formula, symmetry, system, theory, remark, highest zone-center phonon frequency [cm-1], experimental value
Pb3SnSeTe3, P4/mmm, +2% biaxial strain in the (001) plane, GFN1-xTB (tight binding), without LO-TO splitting, 178, -
Sn2Pb9Si, P3m1, -, PBEsol, without LO-TO splitting, 261, -
CaHe2HfF6, Fm-3m, -, PBEsol, without LO-TO splitting, 627, -
SrVF6, R-3m, -, PBEsol, without LO-TO splitting, 621, -
carbon monoxide, Pnma, -, SevenNet-l3i5+D3(BJ) (machine-learned potential), doubtful: it relaxed to a cell whose proportions differ from the given one's by over 8%; without LO-TO splitting, 2113, CO (P213): highest zone-centre phonon = 2139 cm⁻¹ (Raman scattering)
Mg3GeS4, I-42m, cell parameters taken from Mg3GeSe4, PBEsol, without LO-TO splitting, 264, -
Cd2Li2K2Se3S, C2, cell parameters taken from Rb2Li2Cd2Se3S, r²SCAN, without LO-TO splitting, 342, -
AlHgTeBr, P3m1, -, PBEsol, without LO-TO splitting, 461, -
Mg4P2O, I4/mmm, -, LDA, without LO-TO splitting, 590, -
AgBaGe3, I4mm, -, rev-vdW-DF2, without LO-TO splitting, 179, -
ZnGaZr4C2, P-6m2, -, PET-OMAD-S (machine-learned potential), without LO-TO splitting, 575, -
AuSc2O2, I4/mmm, -, PBEsol, without LO-TO splitting, 593, -